Simulation summary

## cubic titanium disulfide, +6.75% shear strain between [110] and [001]
LDA results
energy relative to the unstrained cell: 10.97 meV/atom
shear stress: 2.880 GPa

## Ni$_2$GaAl in Fm-3m
MGGAC results
density of states within about 0.2 eV of the Fermi level: 0.402 states/eV per atom
mean Fermi velocity: 7.514 10⁵ m/s

## Hf2TiAl in Fm-3m
PBEsol results
density: 9.568 g/cm³
mean distance to the nearest neighbour: 2.898 Å
lattice constant a: 6.693 Å
mean distance from the Hf site to its 8 nearest neighbours: 2.898 Å

## CuNbO$_3$ in C2/m, +1.5% biaxial strain in the (100) plane
HSE06 results
calculated smallest direct gap: 2.430 eV
energy relative to the unstrained cell: 1.970 meV/atom
mean in-plane stress, positive in tension: 1.525 GPa
expt.: unstrained CuNbO3 (C2/m): smallest direct gap 2.09 eV (powder, diffuse reflectance)

## BaCa$_2$Mg in Fm-3m
PBEsol results
volume: 37 Å³/atom

## ZrV$_5$C$_6$ in P4/mmm
rMS-RPBEl results
density of states within about 0.4 eV of the Fermi level: 0.540 states/eV per atom

## Al5N2P3 in Imm2
r2SCAN results
calculated smallest direct gap: 0.369 eV

## CdHgZnTe$_3$ in P3m1
Stillinger-Weber (force field) results
volume: 32 Å³/atom

## CsGaGeBrCl$_5$ in P1, on the lattice of RbGaGeBrCl5
PBEsol results
lowest optical phonon at the zone centre (negative if imaginary): 32.15 cm⁻¹
mean electronic relative permittivity: 3.395
long-wavelength refractive index (mean over directions): 1.843

## Sn$_2$SiC in P3m1
LDA results
remark: doubtful
mean Fermi velocity: 3.528 10⁵ m/s

## ScGe in Cmcm, +0.8% biaxial strain in the (001) plane
r2SCAN results
volume: 19 Å³/atom

## BaAuSn in P63/mmc, -0.75% biaxial strain in the (11-20) plane
r2SCAN results
lowest optical phonon at the zone centre (negative if imaginary): 38.34 cm⁻¹

## Fe$_2$CrCSn in P4/mmm
HSE06 results
net magnetic moment: 1.9 μB/atom

## CaAl2Te4 in P4/nbm
MACE-MPA-0 (machine-learned potential) results
volume: 33 Å³/atom

## 1T-silicon ditelluride, +2% uniaxial strain along [11-20]
BEEF-vdW results
density of states within about 0.2 eV of the Fermi level: 0.453 states/eV per atom
mean Fermi velocity: 5.032 10⁵ m/s
energy relative to the unstrained cell: 1.189 meV/atom
uniaxial stress, positive in tension: 0.615 GPa

## BaLaAgS3 in Cmcm
r2SCAN results
formation energy: -2.0 eV/atom